Simulation summary

With DFT (LDA), we obtain for L12 TiRh3 a bulk modulus K of 277 GPa.

With DFT (LDA), we obtain for rhombohedral K4CdAs2 (space group R-3m) a computed direct band gap of 0.596 eV.

With Tersoff (force field), we obtain for beta-cristobalite silica (space group I-42d) an atomic volume of 15.9 Å³/atom. As measured, SiO2 (P3221) has a volume of 12.55 Å³/atom (diffraction).

Calculations on B2 potassium chloride (space group Pm-3m) with DFT-PBE yield a one-third of the trace of the high-frequency dielectric tensor of 2.550, a n∞ (orientational average) of 1.597 and a refractive index difference ne − no of 0.000. Experimentally, KCl (Fm-3m) has a refractive index of 1.49 (at 1064 nm). Experimentally, KCl (NaCl type, Fm-3m) has an electronic permittivity of 2.1 (infrared reflectivity oscillator fit).